[r2SCAN+rVV10] MgSc2Ga2 [P4/mbm], (100) surface, 10.8 Å film: work function = 3.63 eV
[r2SCAN+D3(BJ)] SrSi2 [R-3m], (11-20) surface, 5.8 Å film (remark: doubtful: it includes the strain energy of another functional's geometry): surface energy = 1.01 J/m2
[PBEsol] Ge1 Ni3 Ru1 Si1 [Pmn21]: volume = 11.7 Å³/atom
[HSE06] H1 Li1 [Fm-3m], (110) slab, 14.2 Å thick film: calculated band gap = 4.07 eV
[PET-OMAD-S+D3(BJ) (machine-learned potential)] ZrSnS4 [P2/m], Se substituting for S (next to 2 Sn and 1 Zr), 1 in 16: substitution energy = 0.42 eV
[PBEsol] Cs2 Pd1 Pt2 S4 [C2/m]: mean distance from Pt to its 4 nearest neighbours = 2.340 Å, mean distance from Pd to its 4 nearest neighbours = 2.351 Å
[PBEsol] NbAs [I41md], (110) surface, 3.6 Å film: mean distance to the nearest neighbour = 2.541 Å, distance between the film's outermost nuclei = 3.008 Å, shortest distance between two atoms = 2.524 Å
[SevenNet-0+D3(BJ) (machine-learned potential)] Bi3SbSeTe5 [P1], Ti substituting for Bi (next to 1 Se and 5 Te), 1 in 9: substitution energy = -1.29 eV
[r2SCAN] antifluorite K2Te: lattice constant a = 8.186 Å, density = 2.492 g/cm³, mean distance to the nearest neighbour = 3.544 Å, shortest distance between two atoms = 3.544 Å [experimental value: a = 8.168 Å (antifluorite), density 2.5 g/cm³]
[PBEsol] Bi2GaSbS6, sheet (remark: doubtful): ionization potential = 5.93 eV
[PBE+D3(BJ)] Cu2 Ga1 Sr1 [R-3m], (11-20) slab, 6.4 Å thick film: density of states within about 0.2 eV of the Fermi level = 0.634 states/eV per atom
[LDA] Ni [Fm-3m], neutral Ni vacancy, 27-atom cell: density of states within about 0.4 eV of the Fermi level = 1.569 states/eV per atom, spin polarisation near the Fermi level = -58.29 %, net spin moment of the cell = 16.11 μB, largest spin moment on one atom = 0.644 μB
[r2SCAN] Cd2 Li2 Pd7 Pt5 [I-42m]: volume = 15.1 Å³/atom
[LDA] Mo3 Re1 S4 Se4 [Pm]: density of states within about 0.4 eV of the Fermi level = 0.241 states/eV per atom
[PBE] W2AlN [P63/mmc], O substituting for N, 1 in 8: lattice constant a = 2.832 Å, lattice constant c = 14.97 Å, mean distance from the doped site to its 6 nearest neighbours = 2.248 Å, change in volume per atom = 0.225 %
[LDA] Bi1 Se1 Te1 Tl1 [R3m], (11-20) slab, 8.7 Å thick film: mean distance to the nearest neighbour = 2.832 Å, distance between the film's outermost nuclei = 6.534 Å, shortest distance between two atoms = 2.699 Å
[LDA] Al2 Pt1 Rh1 [P4/mmm]: calculated band gap = 0.00 eV
[PBE+U] TiO2-II [Pbcn], (001) slab, 9.8 Å thick film: ionization potential = 6.66 eV [experimental value: TiO2 (P42/mnm): ionisation energy 7.57 eV (single crystal, (001) face, UPS work function plus XPS valence-band edge)]
[PBEsol] Mg3Se2S [Cmc21], (010) surface, 3.6 Å film: surface energy = 0.42 J/m2
[PBEsol] Co3 La2 [Cmce], (110) slab, 8.5 Å thick film: density of states within about 0.2 eV of the Fermi level = 1.017 states/eV per atom, spin polarisation near the Fermi level = -39.18 %, largest spin moment on one atom = 1.116 μB
[PBE] CoNiAl2 [P4/mmm], (110) surface, 6.0 Å film (remark: doubtful: it includes the strain energy of another functional's geometry): surface energy = 1.78 J/m2
[PBEsol] Cs2 Ni1 O2 [I4/mmm]: lattice constant a = 4.352 Å, lattice constant c = 13.40 Å [experimental value: a = 4.407, c = 13.561 Å (298 K, powder X-ray diffraction)]
[rev-vdW-DF2] Hf1 S1 Te1 [P3m1]: calculated band gap = 0.00 eV
[PET-OMat-S+D3(BJ) (machine-learned potential)] MnS2 [P-1], sheet, 1 layer: cleavage energy = 0.47 J/m2